Crystal; Symmetry; System; Method; Remark; Result; experiment
GeSiO4; P21212; -; DFT-PBEsol; -; me* 0.33 mₑ; -
NbSi4Ti; F222, No. 22; under uniaxial strain of -1.5% in the [001] direction; DFT-PBEsol; -; "lattice parameter a 4.800 Å; unit-cell parameter b 8.270 Å; c 8.439 Å; ρ_calc 5.018 g/cm3; mean distance to the closest neighbouring atom 2.508 Å; shortest center-to-vertex distance in the Nb coordination polyhedron 2.548 Å"; -
HfNbRe2; C2/m, No. 12; -; DFT (LDA); -; "electronic density of states near the Fermi level (within about 0.2 eV) 0.551 states/eV per atom; mean Fermi speed 5.966 10⁵ m/s"; -
PbSi5C6; P3m1; -; PET-MAD-S 1.6 (machine-learned potential); -; wavenumber of the lowest-lying optical phonon at the Brillouin zone centre (negative if imaginary) 70.71 cm⁻¹; -
C2SiTa; P3m1, No. 156; -; optB86b-vdW; -; electronic density of states near the Fermi level (within about 0.4 eV) 0.368 states/eV per atom; -
InGa2AlSe6; Cm; -; DFT-r2SCAN; -; calculated smallest direct gap 1.116 eV; -
BiLaO6Ti2; R32, No. 155; -; DFT-PBE; -; ΔEf -2.6 eV atom⁻¹; -
P3Si5Zr4; Pm, No. 6; -; PET-OMat-S (machine-learned potential); -; ΔEf -0.7 eV atom⁻¹; -
β-YPS; C2/m, No. 12; under uniaxial strain of +1.5% in the [010] direction; DFT-PBE; -; "maximum distance from Y to its first-shell neighbors 2.333 Å; avg. transverse strain εT -0.486 %"; -
HO3PSn; -; freestanding sheet; DFT-PBEsol; -; calculated smallest direct gap 4.136 eV; -
MoNbW2; Pmmm, No. 47; under biaxial strain of -1% in the (001) plane; PET-OMat-S (machine-learned potential); -; mean atomic volume 16 Å³/atom; -
lanthanum hexaboride; Pm-3m, No. 221; under biaxial strain of -3% in the (111) plane; DFT-r2SCAN; -; mean atomic volume 10 Å³/atom; unstrained LaB6 (Pm-3m): volume = 10.26 Å³/atom (diffraction)
InSbSe3; R3m; -; DFT-PBEsol; -; "ρ_calc 6.482 g/cm3; mean distance to the closest neighbouring atom 2.772 Å; lattice parameter a 4.035 Å; c 25.81 Å; mean bond length between the In site and its 3 nearest neighbours 2.727 Å"; InSbSe3 (α, orthorhombic): density = 6.11 g/cm³ (calculated from lattice parameters)
Ge2NbTi; Amm2, No. 38; under biaxial strain of +1.5% in the (100) plane; DFT-PBEsol; -; mean atomic volume 16 Å³/atom; -
B2 ZrRu; Pm-3m; -; DFT-r2SCAN; doubtful; mean Fermi speed 6.773 10⁵ m/s; -
tin(II) oxide; Pmn2_1, No. 31; under uniaxial strain of -1% in the [001] direction; PET-OMat-S+D3(BJ) (machine-learned potential); -; wavenumber of the lowest-lying optical phonon at the Brillouin zone centre (negative if imaginary) 100.4 cm⁻¹; -
B3GaP4; P-43m, No. 215; -; GW (G₀W₀@PBE); -; calculated energy gap 1.1 eV; -
HfO2; Pca21; -; DFT-PBEsol; -; "lattice parameter a 5.228 Å; unit-cell parameter b 5.017 Å; c 5.042 Å; ρ_calc 10.57 g/cm3; mean distance to the closest neighbouring atom 2.059 Å"; HfO2 (tetragonal, P42/nmc): density = 10 g/cm³
O2PbSTi; P4/mmm, No. 123; -; DFT-PBE; -; ΔEf -1.7 eV atom⁻¹; -
CuAu-ordered AISe; P-4m2, No. 115; under biaxial strain of +3% in the (110) plane; DFT (LDA); -; wavenumber of the lowest-lying optical phonon at the Brillouin zone centre (negative if imaginary) 36.28 cm⁻¹; -
Cl4P4W6Y; P-1, No. 2; -; PET-MAD-S 1.6 (machine-learned potential); -; bulk modulus B 58 GPa; -
Co2FeO4; Fd-3m, No. 227; -; PET-OMat-S (machine-learned potential); -; "aggregate compressional wave velocity VP 7.234 km/s; polycrystalline transverse sound velocity 3.535 km/s; θD from the mean sound velocity 549.6 K"; -
ordered Sn0.125Si0.875; P3m1, No. 156; under biaxial strain of -1% in the (0001) plane; DFT-PBEsol; -; "electronic density of states near the Fermi level (within about 0.2 eV) 0.110 states/eV per atom; strain energy 2.489 meV/atom; average in-plane stress (tensile positive) -1.906 GPa"; -
ordered Ga0.5Al0.5As; Pmn2_1, No. 31; -; DFT (LDA); -; mean atomic volume 22 Å³/atom; -